formula & space group & case & theory & shear modulus of elasticity [GPa] & tensile modulus [GPa] & measured \\
\hline
CoMnS$_2$ (cobalt manganese sulfide) & R3m & - & DFT (r2SCAN) & 24 & 65 & - \\
Bi2B6O9 & P321 & - & r²SCAN+rVV10 & 27 & 66 & - \\
CsCe(BN$_2$)(CN$_2$) & P-1 & - & DFT (r2SCAN) & 13 & 37 & - \\
CuO & Pm-3m & - & r²SCAN+U & 86 & 223 & CuO (C2/c): shear modulus 47 GPa (polycrystal, measured elastic data extrapolated to full density), Young's modulus 125 GPa (polycrystal, measured elastic data extrapolated to full density) \\
K$_3$Hg(NO$_2$)$_4$(NO$_3$) & Pnma & - & r²SCAN+rVV10 & 11 & 29 & - \\
TeS$_4$O$_{14}$ & P2$_1$/c & - & r²SCAN+D4 & 14 & 34 & - \\
monoclinic Nb$_6$C$_5$ & - & nonmagnetic calculation & DFT (r2SCAN) & 168 & 412 & - \\
CuCo$_2$S$_4$ (copper cobalt sulfide) & Fd-3m & - & DFT (r2SCAN) & 47 & 126 & - \\